When Ca5Y2O8 [C2/m] is calculated with r²SCAN, the computed band gap is 4.34 eV.
When ScHfTaNbC4(10-1) surface [P2/m] is calculated with r²SCAN, the surface energy is 1.66 J/m².
We ran HSE on LiNd3CuHf(SO4)4(TeO3)4 [P1] and found that its density is 5.03 g/cm³ and its energy above competing phases is 25 meV/atom.
We ran r²SCAN on V5S6 [P-31c] (remark: the magnetic order is undecided) and found that its magnetic moment is 0.18 μB per atom.
We ran HSE on Ga2TaSbO8 [P2/c] and found that its complexity factor of the electrons in HSE06 is 2.7, its electron mass in HSE06, in the lightest direction is 0.95 mₑ, its electron mass in HSE06, in the heaviest direction is 7.63 mₑ, its least vertical distance from the electrons' band to the next, near its edge, in HSE06 is 0.00 eV, its assured complexity factor of the electrons in HSE06 is 1.9 and its assured density-of-states mass of the electrons in HSE06 is 2.85 mₑ.
When CuMg4O5 [I4/m] is calculated with r2SCAN+rVV10, the largest atomic moment is 0.60 μB and the magnetisation is 0.00 T.
We ran r²SCAN on ordered Mg0.25Cd0.75Te [I-42m] and found that its bulk modulus is 40 GPa.
When CsSi3BP4 [Pbcm] is calculated with vdW-DF-cx, the magnetic moment is 0.00 μB per atom.
We ran r²SCAN on YPt2Sn [P63/mmc] and found that its bulk modulus is 141 GPa.
We ran r2SCAN+rVV10 on the (331) surface of ScRu2Sb [Fm-3m] and found that its work function is 3.86 eV.
We ran r²SCAN on Ta3VN4(10-10) surface [P-6m2] and found that its surface energy is 2.82 J/m².
We ran r2SCAN+rVV10 on AgPaO3 [R-3c] and found that its magnetic moment is 0.00 μB per atom.
When the (100) surface of K4Nb9O16 [Fmm2] is calculated with r²SCAN, the work function is 1.81 eV.
When Co3Pt5(221) surface [Cmmm] is calculated with RPBE (remark: on (221), next to Co), the barrier to splitting adsorbed O2 in RPBE is 0.25 eV and the transition-state energy for splitting O2 in RPBE is -0.55 eV.
We ran r²SCAN on LaTh2NbO8 [I-42m] (face: (0 0 1)) and found that its surface energy of the lowest termination of (001) is 0.80 J/m².
As measured, ZnSiO3 (C2/c) has a volume of 11.05 Å³/atom (diffraction). We ran r2SCAN+rVV10 on ZnSiO3 [Pnma] and found that its volume is 10.2 Å³ per atom.
When ZrTa2 [I4/mmm] is calculated with GGA-PBEsol, the magnetic moment is 0.00 μB per atom.
When ZnIn2GeP4(102) surface [I-42m] (slab: large) is calculated with the study of adsorption in HSE06+D4 (starting from r2SCAN+rVV10's structures), the adsorption energy of H by HSE06+D4 is -0.39 eV.
When a neutral O vacancy in Ca3WO6 [R3] (O-rich) is calculated with r²SCAN, the formation energy is 6.17 eV.
When LaN4 [I41/amd] is calculated with r2SCAN+rVV10, the density is 3.41 g/cm³, the energy above competing phases is 198 meV/atom, the cohesive energy is 5.17 eV/atom and the states at Fermi level is 0.37 per eV per atom.
We ran r²SCAN on HfTa2Ir2CuInSn2 [Imm2] and found that its magnetic moment is 0.00 μB per atom.
When Tl2WO4 [C2221] is calculated with r2SCAN+rVV10, the volume is 18.9 Å³ per atom.
We ran r²SCAN on Ca6RuPd2 [P-62m] and found that its volume is 26.1 Å³ per atom.
When ordered Sn0.5Si0.5F3 [R-3] is calculated with r2SCAN+rVV10, the density is 4.19 g/cm³, the energy above competing phases is 37 meV/atom and the cohesive energy is 4.75 eV/atom.
We ran GGA-PBEsol on B2 RhIn(210) surface and found that its work function is 4.40 eV.
We ran r²SCAN on CuIr2O6 [P321] and found that its volume is 10.1 Å³ per atom.
We ran r2SCAN with independent particles and HSE06's gap, where absorption reaches 1 per μm on Li2O [Fm-3m] (gap: HSE06, wavelength: 589, thickness: 500) (remark: by direct transitions alone, 0.51 eV above the indirect gap) and found that its photon energy at which absorption reaches 1 per μm is 7.16 eV.
When Ag4Nb5MoO15F5 [P1] is calculated with r2SCAN+rVV10, the magnetic moment is 0.00 μB per atom.
We ran r²SCAN on RaCu2GeSe2S2 [P3121] and found that its formation energy is -0.86 eV per atom.
When Mn at the Sn position (Mn_Sn) in Sr2SnO4 [Cmce] is calculated with the study of a defect (r2SCAN, against HSE06's band edges), the defect's formation energy in mid-gap, under the growth that favours it is 0.21 eV.
We ran r²SCAN on KZr2AsS2 [P-3m1] and found that its formation energy is -1.62 eV per atom.
When La3GaTe2 [Fddd] is calculated with r2SCAN+rVV10, the formation energy is -1.45 eV per atom.